Computed values

When Zr₂MoC₂N [P3̄m1, no. 164] is calculated with OFR2, the V/N is 11.7 Å^3/atom.
We ran HSE06 on CuAlSiSe₄ [I4̄, no. 82] and found that its mass per unit volume is 4.492 g cm⁻³, its mean NN distance is 2.332 Å, its unit-cell parameter a is 5.512 Å, its lattice constant c is 10.58 Å and its average Cu-site bond length (4 nearest neighbors) is 2.464 Å. As measured, CuAlSiSe4 (tetragonal) has a density of 4.23 g/cm³.
We ran PBEsol on TiS2 [P42/mnm] (at 4 GPa) and found that its V/N is 18.2 Å^3/atom. Measurements on TiS2 (C2/m) at ambient pressure find a volume of 39.12 Å³/atom (diffraction).
We ran HSE06 on Hg₂Zn₂TeS₃ [Cm, no. 8] and found that its calculated band-gap energy is 0.49 eV.
When MgGeO₃ [P2₁/m, no. 11] is calculated with r²SCAN+D3(BJ), the V/N is 11.9 Å^3/atom. When MgGeO3 (C2/c) is measured, the volume is 10.88 Å³/atom (293 K, diffraction).
We ran PBEsol on Fe3S4 [Fd-3m] (remark: doubtful) and found that its ΔH_f is -0.51 eV per atom.
We ran SCAN0 on Na₃TeF [Pm3̄m, no. 221] and found that its calculated minimum vertical band gap is 4.579 eV.
When MgLaRhSi₂ [I4̄m2, no. 119] is calculated with r2SCAN (remark: doubtful), the ħω_p (directional average) is 3.457 eV and the in-plane Drude plasma frequency is 3.436 eV.